{"compound": "Ti2V2GaS8", "space_group": "Imm2", "system": "Hf substituting for Ti, 1 in 4", "method": "GGA-PBEsol", "length of lattice vector a [Å]": 6.777, "unit cell dimension b [Å]": 6.971, "length of lattice vector c [Å]": 9.759, "mean dopant–neighbour distance over the 6 closest atoms [Å]": 2.511, "ΔV/V (per-atom volumes) [%]": 1.815}
{"compound": "rhombohedral ordered Mg0.25Cd0.75S0.5Se0.5", "space_group": "R3m", "method": "HSE", "length of lattice vector a [Å]": 4.213, "length of lattice vector c [Å]": 41.40, "mass density [g/cm³]": 4.569, "mean nearest-neighbor separation [Å]": 2.566, "minimum atomic pair distance r_min [Å]": 2.524}
{"compound": "hexagonal zirconium iron arsenide Zr6FeAs2", "space_group": "P-62m", "system": "As-site P, 1 out of 6", "method": "r²SCAN", "length of lattice vector a [Å]": 7.499, "length of lattice vector c [Å]": 3.551, "mean dopant–neighbour distance over the 9 closest atoms [Å]": 2.841, "ΔV/V (per-atom volumes) [%]": -0.706}
{"compound": "monoclinic molybdenum germanide Mo5Ge3", "space_group": "C2/c", "method": "r²SCAN", "length of lattice vector a [Å]": 11.03, "unit cell dimension b [Å]": 9.847, "length of lattice vector c [Å]": 4.959}
{"compound": "RbTlBr3", "space_group": "R-3", "method": "r²SCAN", "length of lattice vector a [Å]": 8.378, "length of lattice vector c [Å]": 19.02}
{"compound": "MoIr3", "space_group": "P63/mmc", "system": "Zr substituting for Ir, 8.33% Zr", "method": "r²SCAN", "length of lattice vector a [Å]": 5.538, "length of lattice vector c [Å]": 4.444, "mean dopant–neighbour distance over the 12 closest atoms [Å]": 2.785, "ΔV/V (per-atom volumes) [%]": 2.664}
{"compound": "monoclinic barium gallium silicide Ba3Ga4Si2", "space_group": "C2/m", "method": "r²SCAN", "length of lattice vector a [Å]": 12.70, "unit cell dimension b [Å]": 4.305, "length of lattice vector c [Å]": 9.048}
{"compound": "tetragonal zirconium rhodium platinum silicide Zr2RhPt3Si4", "space_group": "P-4m2", "system": "Zr-site Sc, 1 out of 8", "method": "r²SCAN", "length of lattice vector a [Å]": 3.866, "length of lattice vector c [Å]": 10.64, "mean dopant–neighbour distance over the 12 closest atoms [Å]": 3.026, "ΔV/V (per-atom volumes) [%]": 0.023}
{"compound": "Mg4Pd5Cu", "space_group": "P4/mmm", "system": "Ag substituting for Pd (next to 4 Cu, 4 Mg and 6 Pd), 1 in 20", "method": "r²SCAN", "length of lattice vector a [Å]": 3.176, "length of lattice vector c [Å]": 15.07, "mean dopant–neighbour distance over the 14 closest atoms [Å]": 2.871, "ΔV/V (per-atom volumes) [%]": 0.559}
{"compound": "triclinic Sr-Au-Sn compound Sr3AuSn3", "space_group": "P-1", "method": "r²SCAN", "length of lattice vector a [Å]": 4.915, "unit cell dimension b [Å]": 6.396, "length of lattice vector c [Å]": 15.24}
{"compound": "trigonal zirconium gallium nitride Zr10Ga6N", "space_group": "P-31m", "method": "r²SCAN", "length of lattice vector a [Å]": 8.087, "length of lattice vector c [Å]": 5.703}
{"compound": "orthorhombic copper aluminum oxide CuAl2O4", "space_group": "Fddd", "system": "Cu-site Ni, 1 out of 4", "method": "GGA-PBEsol", "length of lattice vector a [Å]": 8.067, "unit cell dimension b [Å]": 8.067, "length of lattice vector c [Å]": 8.097, "mean dopant–neighbour distance over the 4 closest atoms [Å]": 1.911, "ΔV/V (per-atom volumes) [%]": -0.092}
{"compound": "tetragonal V-Al compound V2Al3", "space_group": "P4/m", "system": "Al-site Cd (next to 6 Al and 6 V), 1 out of 18", "method": "r²SCAN", "length of lattice vector a [Å]": 6.043, "length of lattice vector c [Å]": 3.951, "mean dopant–neighbour distance over the 12 closest atoms [Å]": 2.785, "ΔV/V (per-atom volumes) [%]": 1.213}
{"compound": "trigonal ordered NbW0.5Mo0.5C2", "space_group": "P3m1", "method": "r²SCAN", "length of lattice vector a [Å]": 2.977, "length of lattice vector c [Å]": 11.41, "mass density [g/cm³]": 9.739, "mean nearest-neighbor separation [Å]": 2.207, "minimum atomic pair distance r_min [Å]": 2.178}
{"compound": "RhSn2", "space_group": "I4/mcm", "system": "Ga substituting for Sn, 1 in 16", "method": "r²SCAN", "length of lattice vector a [Å]": 6.417, "length of lattice vector c [Å]": 5.667, "mean dopant–neighbour distance over the 15 closest atoms [Å]": 3.191, "ΔV/V (per-atom volumes) [%]": -1.280}
{"compound": "tetragonal Ru-Cu-Al compound Ru3CuAl4", "space_group": "P4/mmm", "method": "r²SCAN", "length of lattice vector a [Å]": 4.193, "length of lattice vector c [Å]": 5.994}
{"compound": "Pt3Au", "space_group": "C2/m", "method": "GGA-PBEsol", "length of lattice vector a [Å]": 4.812, "unit cell dimension b [Å]": 2.779, "length of lattice vector c [Å]": 9.405}
{"compound": "monoclinic hafnium nitride Hf3N4", "space_group": "C2/m", "system": "Hf-site Zr (site 2 of 2), 1 out of 12", "method": "r²SCAN", "length of lattice vector a [Å]": 10.58, "unit cell dimension b [Å]": 3.204, "length of lattice vector c [Å]": 5.640, "mean dopant–neighbour distance over the 6 closest atoms [Å]": 2.226, "ΔV/V (per-atom volumes) [%]": 0.263}
{"compound": "stannite Ag2ZnSnTe4", "system": "Sn-site Al, 1 out of 4", "method": "r²SCAN", "length of lattice vector a [Å]": 6.219, "length of lattice vector c [Å]": 13.08, "mean dopant–neighbour distance over the 4 closest atoms [Å]": 2.650, "ΔV/V (per-atom volumes) [%]": -1.712}
{"compound": "Sr2Zn3InAl4", "space_group": "C222", "method": "r²SCAN", "length of lattice vector a [Å]": 6.161, "unit cell dimension b [Å]": 6.171, "length of lattice vector c [Å]": 11.34}
{"compound": "monoclinic Pb3Sn2S4Se", "space_group": "C2", "system": "Pb-site Ge (site 3 of 3), 1 out of 15", "method": "r²SCAN", "length of lattice vector a [Å]": 7.320, "unit cell dimension b [Å]": 21.29, "length of lattice vector c [Å]": 4.242, "mean dopant–neighbour distance over the 6 closest atoms [Å]": 2.912, "ΔV/V (per-atom volumes) [%]": 1.665}
{"compound": "Ga5AlP2As4", "space_group": "P3m1", "system": "Ge substituting for P (site 2 of 2), 1 in 8", "method": "r²SCAN", "length of lattice vector a [Å]": 3.948, "length of lattice vector c [Å]": 19.61, "mean dopant–neighbour distance over the 4 closest atoms [Å]": 2.428, "ΔV/V (per-atom volumes) [%]": 0.609}
{"compound": "Nb4NiAs", "space_group": "P4/mcc", "method": "r²SCAN", "length of lattice vector a [Å]": 6.228, "length of lattice vector c [Å]": 5.046, "mass density [g/cm³]": 8.573, "mean nearest-neighbor separation [Å]": 2.575, "minimum atomic pair distance r_min [Å]": 2.523}
{"compound": "orthorhombic silver tungsten oxide Ag2WO4", "space_group": "Pnnm", "system": "Ag-site Zn (site 3 of 4), 1 out of 16", "method": "r²SCAN", "length of lattice vector a [Å]": 6.223, "unit cell dimension b [Å]": 10.08, "length of lattice vector c [Å]": 11.90, "mean dopant–neighbour distance over the 2 closest atoms [Å]": 1.993, "ΔV/V (per-atom volumes) [%]": -1.445}
{"compound": "AgSn5Sb4", "space_group": "I4/mmm", "method": "r²SCAN", "length of lattice vector a [Å]": 4.298, "length of lattice vector c [Å]": 30.27, "mass density [g/cm³]": 7.058, "mean nearest-neighbor separation [Å]": 2.993, "minimum atomic pair distance r_min [Å]": 2.888}
{"compound": "tetragonal ordered In0.8Al0.2P0.8As0.2", "space_group": "I-4m2", "system": "In-site Zn (next to 4 P), x_Zn = 5%", "method": "r²SCAN", "length of lattice vector a [Å]": 4.117, "length of lattice vector c [Å]": 29.32, "mean dopant–neighbour distance over the 4 closest atoms [Å]": 2.399, "ΔV/V (per-atom volumes) [%]": -1.043}
{"compound": "monoclinic Ag2HgGeSTe3", "space_group": "Cm", "system": "S-site Cl, 1 out of 4", "method": "r²SCAN", "length of lattice vector a [Å]": 9.041, "unit cell dimension b [Å]": 9.010, "length of lattice vector c [Å]": 7.469, "mean dopant–neighbour distance over the 3 closest atoms [Å]": 2.717, "ΔV/V (per-atom volumes) [%]": 2.790}
{"compound": "tetragonal ordered Zr0.5Ti0.5PtSi", "space_group": "P-4m2", "system": "Si-site N (site 2 of 2), 1 out of 8", "method": "r²SCAN", "length of lattice vector a [Å]": 4.210, "length of lattice vector c [Å]": 6.084, "mean dopant–neighbour distance over the 4 closest atoms [Å]": 2.340, "ΔV/V (per-atom volumes) [%]": 0.270}
{"compound": "monoclinic ordered HgSe0.2Te0.8", "space_group": "Cm", "method": "r²SCAN", "length of lattice vector a [Å]": 7.958, "unit cell dimension b [Å]": 4.595, "length of lattice vector c [Å]": 18.95}
{"compound": "tetragonal lithium strontium tin selenide Li2SrSnSe4", "space_group": "I-42m", "system": "Li-site Mg, 1 out of 8", "method": "r²SCAN", "length of lattice vector a [Å]": 7.049, "length of lattice vector c [Å]": 8.379, "mean dopant–neighbour distance over the 4 closest atoms [Å]": 2.586, "ΔV/V (per-atom volumes) [%]": 1.221}
{"compound": "Rb2GeF6", "space_group": "P63mc", "method": "r²SCAN", "length of lattice vector a [Å]": 5.929, "length of lattice vector c [Å]": 9.629, "measured": "a = 5.94, c = 9.63 Å (diffraction)"}
{"compound": "orthorhombic La-Au-Sn compound La5AuSn2", "space_group": "Pbam", "system": "Sn-site Sb, 1 out of 8", "method": "r²SCAN", "length of lattice vector a [Å]": 8.385, "unit cell dimension b [Å]": 12.99, "length of lattice vector c [Å]": 4.870, "mean dopant–neighbour distance over the 9 closest atoms [Å]": 3.462, "ΔV/V (per-atom volumes) [%]": -0.180}